Simulation summary

Within DFT (PBEsol), VSnS3Se (space group P3m1) is found to have a magnetic moment of 0.18 μ_B/atom.
MoCrGe2S2 (space group P2/m) was studied in DFT (PBE), where its magnetic moment equals 0.00 μ_B/atom.
Within DFT-LDA, InFeO3 (space group P63/mmc) (+5.4% shear strain between [0001] and [11-20]) is found to have a magnetic moment of 0.50 μ_B/atom.
Mo3Fe3Sn2 (space group Amm2) (+1.2% uniaxial strain along [001]) was studied in DFT (PBEsol), where its magnetic moment equals 0.87 μ_B/atom.
Within PBE+U, Ba4TiMn3O12 (space group Cmmm) is found to have a magnetic moment of 0.16 μ_B/atom.
Cr (space group I-43m) was studied in DFT (PBE), where its magnetic moment equals 0.00 μ_B/atom.
chromium disilicide (space group Fm-3m) was studied in PW91, where its magnetic moment equals 0.82 μ_B/atom.
MnCoB2 (space group Pmn21) was studied in DFT (PBE), where its magnetic moment equals 0.49 μ_B/atom. When Co0.5Mn0.5B (alloy, Pnma) is measured, the saturation moment per atom is 0.4245 μB (VSM).
Within DFT-LDA, Fe2PtNi (space group P4/mmm) is found to have a magnetic moment of 1.58 μ_B/atom.
Within DFT (r2SCAN), PbBiFeTiO6 (space group Imm2) (-1.5% biaxial strain in the (100) plane, other dimensions held) is found to have a magnetic moment of 0.50 μ_B/atom.
Within DFT-LDA, Lu2FeAl3 (space group R-3m) is found to have a magnetic moment of 0.28 μ_B/atom.
Within DFT (PBE), Cd2Mn2O7 (space group Fd-3m) is found to have a magnetic moment of 0.36 μ_B/atom.